Simulation summary

Q: What does PET-OMat-S (machine-learned potential) give for rhombohedral ordered InP0.25Sb0.75 [#160]?
A: The mean atomic volume is 33.9 Å3/atom.

Q: What does DFT (PBEsol) give for tetragonal Nb9AsO25 [#85] (+3% uniaxial strain along [110])?
A: The mean atomic volume is 13.7 Å3/atom.

Task: estimate the r2SCAN meta-GGA result for cubic Pb3WO6 [#225] (at 6 GPa).
Answer: mean atomic volume 15.2 Å3/atom

Task: estimate the r2SCAN meta-GGA result for orthorhombic Rb2PbTe2 [#72] (+0.75% biaxial strain in the (001) plane).
Answer: mean atomic volume 47.7 Å3/atom

Task: estimate the DFT (PBEsol) result for monoclinic PtCo2CuRuAl5 [#8] (-1.5% uniaxial strain along [010]).
Answer: mean atomic volume 13.7 Å3/atom

Task: estimate the EAM (force field) result for Ag4Al3 [I4mm] (+2.4% biaxial strain in the (001) plane).
Answer: mean atomic volume 17.0 Å3/atom

Q: What does PET-MAD-S 1.6+D3(BJ) (machine-learned potential) give for hexagonal La2S2HF [#187]?
A: The mean atomic volume is 18.7 Å3/atom.

Q: What does r²SCAN+D3(BJ) give for triclinic C26H17F2NO4 [#2] (at 6 GPa)?
A: The mean atomic volume is 7.8 Å3/atom.
Measurements on C26H17F2NO4 (P-1) at ambient pressure find a volume of 10.11 Å³/atom (173 K, diffraction).

Task: estimate the DFT (PBEsol) result for tetragonal Ru2RhNiAl4 [#99].
Answer: mean atomic volume 12.8 Å3/atom

Task: estimate the DFT (PBEsol) result for cubic RhCo7 [#225] (+3% biaxial strain in the (001) plane).
Answer: mean atomic volume 11.2 Å3/atom

Task: estimate the r2SCAN meta-GGA result for rhombohedral ScSbY2O6 [#146].
Answer: mean atomic volume 13.7 Å3/atom

Task: estimate the rev-vdW-DF2 result for trigonal CrSCl [#156].
Answer: mean atomic volume 19.3 Å3/atom

Task: estimate the r2SCAN meta-GGA result for tetragonal Au4Zn2Al [#139] (+0.8% biaxial strain in the (001) plane).
Answer: mean atomic volume 17.1 Å3/atom

Task: estimate the DFT (PBEsol) result for tetragonal LaCu2Ga2 [#129].
Answer: mean atomic volume 17.8 Å3/atom

Task: estimate the vdW-DF-C09 result for tetragonal Pt5CuP [#123] (+1.5% biaxial strain in the (001) plane).
Answer: mean atomic volume 15.0 Å3/atom

Q: What does r2SCAN meta-GGA give for monoclinic Y2Si2Se7 [#12]?
A: The mean atomic volume is 28.4 Å3/atom.